compound  space group  system  theory  work function [eV]  expt.
MnFe2Ga3  P4/mmm  (102) surface  r²SCAN  4.41  -
CoAl5  I4/mcm  (100) slab, non-spin-polarized  GGA-PBEsol  4.25  -
SrPd2Tl2  Pnma  (001) slab  r²SCAN  3.17  -
Y4SiN3  P63/mmc  (21-30) slab  r²SCAN  2.24  -
Ba2NiSn6  P-3m1  (11-20) slab, non-spin-polarized  r²SCAN  3.48  -
Zr8C3N2  C2/m  (110) surface  r²SCAN  3.17  -
Li7In2  P-3m1  (10-11) surface  r²SCAN  2.93  -
1T-TaS2  P-3m1  (0001) slab  r2SCAN+D4  5.17  TaS2 (P-3m1): work function 5.2 eV
HfTaSe  P4/nmm  (001) slab  optB86b-vdW  4.10  -
La3AuO  Pnma  (011) slab  r²SCAN  2.80  -
GdAlSi  I41md  (110) slab  r²SCAN  3.97  -
TaFeAs  Pnma  (110) slab  r²SCAN  4.68  -